DFT results

According to DFT (r2SCAN), Li8TlPb2BiO12 (space group P2, No. 3) has a volume of 10.7 Å3/atom.
At the DFT (r2SCAN) level, Mg2SnSiN4 (space group I-42m, No. 121) shows a volume of 12.1 Å3/atom.
At the r2SCAN+rVV10 level, NaAlSnP2 (space group Pnma, No. 62) shows a volume of 23.3 Å3/atom.
According to r2SCAN+D4, BiSb4Te2 (space group P-3m1) has a volume of 32.7 Å3/atom.
At the r2SCANh level, Ba2Sn2AsP3 (space group Fmm2, No. 42) shows a volume of 27.0 Å3/atom.
According to r2SCAN+rVV10, AgMo2(PO4)3 (space group C2/c, No. 15) has a volume of 13.4 Å3/atom.
According to PBE0, Al3F11 (space group P21/c, No. 14) has a volume of 11.0 Å3/atom.
According to r2SCAN+U+rVV10, GeRuO3 (space group R-3) (no spin) has a volume of 10.2 Å3/atom.
At the r2SCAN+U level, Ni12FeO13 (space group I4/m) shows a volume of 9.2 Å3/atom.
According to DFT (r2SCAN), Fe4CoGa2 (space group R-3m) has a volume of 12.1 Å3/atom.
At the r2SCAN+rVV10 level, LiBeSb (space group F-43m, No. 216) shows a volume of 16.8 Å3/atom. In the lab, LiBeSb (P63mc) shows a volume of 16.78 Å³/atom (diffraction).
At the DFT-PBEsol level, MgIn3As3Te (space group C2/m) shows a volume of 29.1 Å3/atom.
According to DFT (r2SCAN), Fe3Al3Si2 (space group P-1, No. 2) has a volume of 12.5 Å3/atom.
According to DFT (r2SCAN), K8Ba7Nb8PoS32 (space group P1, No. 1) has a volume of 29.9 Å3/atom.
At the DFT (r2SCAN) level, Sc2Hf3Pt3Cu2Sn5 (space group C2, No. 5) shows a volume of 20.8 Å3/atom.
At the DFT (r2SCAN) level, RhAuZn (space group P4/nmm) shows a volume of 15.0 Å3/atom.
According to DFT (r2SCAN), Ag16Hg7AlRuSi7O32 (space group Cmm2, No. 35) has a volume of 14.3 Å3/atom.
At the DFT (r2SCAN) level, FeRh3Zn2 (space group P-3m1) shows a volume of 13.3 Å3/atom.
At the B3LYP level, AuRh15(BO3)16 (space group P-1, No. 2) shows a volume of 9.3 Å3/atom.
At the r2SCAN+rVV10 level, K2Ba4O5 (space group R-3m) shows a volume of 20.6 Å3/atom.
According to r2SCAN+rVV10, Sc20O19 (space group I4/m, No. 87) has a volume of 11.2 Å3/atom.
According to DFT (r2SCAN), IrAl2 (space group Fm-3m) has a volume of 16.7 Å3/atom.
At the r2SCAN+rVV10 level, In23CmAs8Se24 (space group Cm) shows a volume of 29.4 Å3/atom.
According to DFT (r2SCAN), Pd2Cu10AgAu11 (space group P4/mmm, No. 123) has a volume of 14.8 Å3/atom.